{"formula": "inverse perovskite Sr3NSb", "observed": "band gap = 1.15 eV (powder, diffuse reflectance)", "xc": "LAK", "calculated bandgap [eV]": 0.53}
{"formula": "rock-salt BaTe", "sg": "Fm-3m", "xc": "GW (G0W0@LDA)", "calculated bandgap [eV]": 2.34}
{"formula": "sphalerite-type CdSe", "case": "-1.6% uniaxial strain along [001]", "observed": "unstrained CdSe (zincblende, F-43m): band gap = 1.7 eV (300 K)", "xc": "PW91", "calculated bandgap [eV]": 0.44}
{"formula": "KNO3", "sg": "R3m", "case": "at 16 GPa", "xc": "HSE06@PBE", "calculated bandgap [eV]": 5.02}
{"formula": "fluorite CaF2", "observed": "band gap = 12.5 eV", "xc": "HSE", "calculated bandgap [eV]": 9.49}
{"formula": "MgZnTe2", "sg": "R3m", "xc": "PW91", "calculated bandgap [eV]": 1.36}
{"formula": "cubic K3Bi", "case": "at 0.5 GPa", "xc": "GLLB-SC", "calculated bandgap [eV]": 2.02}
{"formula": "NaInSe2", "sg": "R-3m", "case": "-3.6% biaxial strain in the (0001) plane", "xc": "r²SCAN+D3(BJ)", "calculated bandgap [eV]": 1.33}
{"formula": "wurtzite AlN", "case": "at 5 GPa", "observed": "AlN (P63mc) at ambient pressure: band gap = 6.1 eV", "xc": "PBE0", "calculated bandgap [eV]": 6.50}
{"formula": "CaGaGeH", "sg": "P3m1", "xc": "GGA-PBE", "calculated bandgap [eV]": 0.46}
{"formula": "InBN2", "sg": "P-4m2", "case": "-3% biaxial strain in the (001) plane, other dimensions held", "xc": "GW (G0W0@PBE)", "calculated bandgap [eV]": 1.65}
{"formula": "Na2O", "sg": "Fm-3m", "case": "-2% uniaxial strain along [001]", "xc": "GGA-PBEsol", "calculated bandgap [eV]": 1.98}
{"formula": "rocksalt NaCl", "case": "at 2 GPa", "observed": "NaCl (Fm-3m) at ambient pressure: band gap = 8.72 eV (from Wannier series limit, n=1 and 2 lines, optical exciton series)", "xc": "GW (G0W0@PBE)", "calculated bandgap [eV]": 8.39}
{"formula": "TlSe-type TlInTe2", "sg": "I4/mcm", "case": "on the lattice of TlInSe2", "observed": "unstrained TlInTe2 (I4/mcm): band gap = 0.86 eV (indirect)", "xc": "DFT-LDA", "calculated bandgap [eV]": 0.00}
{"formula": "zincblende AlP", "sg": "F-43m", "case": "-1.6% biaxial strain in the (110) plane", "observed": "unstrained AlP (F-43m): band gap = 2.4 eV (300 K)", "xc": "GGA-PBE", "calculated bandgap [eV]": 1.36}
{"formula": "In2Cu", "sg": "P-3m1", "xc": "WC", "calculated bandgap [eV]": 0.00}
{"formula": "RbICl2", "sg": "R-3m", "case": "on the lattice of CsICl2", "xc": "PBEsol0", "calculated bandgap [eV]": 3.87}
{"formula": "Nb", "sg": "Im-3m", "case": "+1.5% biaxial strain in the (001) plane", "observed": "unstrained Nb (Im-3m): band gap = 0 eV (a metal, no gap)", "xc": "GGA-PBEsol", "calculated bandgap [eV]": 0.00}
{"formula": "ordered Ge0.5Si0.5C", "sg": "P-4m2", "case": "-2% biaxial strain in the (100) plane", "xc": "HSE06@PBE", "calculated bandgap [eV]": 2.29}
{"formula": "ordered K0.25Na0.75H", "sg": "Pm-3m", "xc": "GW (G0W0@PBEsol)", "calculated bandgap [eV]": 5.14}
{"formula": "PtS", "sg": "P4_2/mmc", "case": "+1.5% uniaxial strain along [001]", "observed": "unstrained PtS (P42/mmc): band gap = 0.64 eV (thermal gap)", "xc": "HSE06@PBE", "calculated bandgap [eV]": 1.46}
{"formula": "W2Ta", "sg": "P-3m1", "xc": "GGA-PBEsol", "calculated bandgap [eV]": 0.00}
{"formula": "Si2N2O", "sg": "Cmc2_1", "case": "at 1.5 GPa", "xc": "GGA-PBEsol", "calculated bandgap [eV]": 5.03}
{"formula": "PbGe", "sg": "F-43m", "xc": "GGA-PBE", "calculated bandgap [eV]": 0.00}